First-principles data

TiNiAg (I4mm), (110) surface, 6.7 Å film
functional: MACE-MPA-0 (machine-learned potential)
surface energy: 1.42 J/m2

Ti₃Ru (110) (P4/mmm), 8.6 Å slab
functional: rVV10
remark: doubtful: it includes the strain energy of another functional's geometry
surface energy: 2.10 J/m2

Li₅NBr₂ (Immm), Br-site Se (Se_Br), 1 of 8 replaced
functional: DFT (LDA)
net spin moment of the cell: 1.003 μB
largest spin moment on one atom: 0.221 μB

Ba₃Al₂Ge₂ (100) (Immm), 10.8 Å slab
functional: BEEF-vdW
remark: doubtful: it includes the strain energy of another functional's geometry
surface energy: 0.76 J/m2

ZrRuIn (110) (Cmcm), 8.1 Å slab
functional: DFT (r2SCAN)
mean distance to the nearest neighbour: 2.615 Å
distance between the film's outermost nuclei: 6.850 Å
shortest distance between two atoms: 2.502 Å

Fe₂Pt (I4₁/amd)
functional: MEAM (force field)
volume: 12.9 Å³/atom

Ca₄IrO₆ (R3̄c)
functional: rev-vdW-DF2
largest spin moment on one atom: 0.573 μB
expt.: ordered moment = 0.42 μB (for Ir, taking the moments' arrangement from a calculation, at 4 K, by neutron diffraction, on a powder)

Cd2Hg2Zn4Se7S (Pm)
functional: Stillinger-Weber (force field)
volume: 24.9 Å³/atom

RhSn₂ (Fm3̄m)
functional: DFT-PBEsol
bulk modulus: 115 GPa

GaAl₂AsSb₂ (P3m1), Al-site Sn (Sn_Al) (site 1 of 4), 1 of 16 replaced
functional: DFT-PBEsol
substitution energy: 0.88 eV

CaNi2In2 (I4/mmm), (100) surface, 4.3 Å film
functional: HISS
work function: 3.46 eV

Nb₄InB₂P (112̄0) (P6̄m2), 8.2 Å slab
functional: DFT-PBEsol
surface energy: 2.91 J/m2

Sc4STe5 (C2/m), (100) surface, 8.4 Å film
functional: DFT-PBEsol
surface energy: 0.28 J/m2

Sc2TeSe (P63/mmc), (11-20) surface, 9.7 Å film
functional: DFT (r2SCAN)
density of states within about 0.4 eV of the Fermi level: 0.659 states/eV per atom

PtGaSi (P4/nmm)
functional: HISS
calculated band gap: 0.00 eV

Sr3Ni3Ga4 (R3m), (11-20) surface, 5.1 Å film
functional: hybrid DFT (HSE06)
work function: 3.05 eV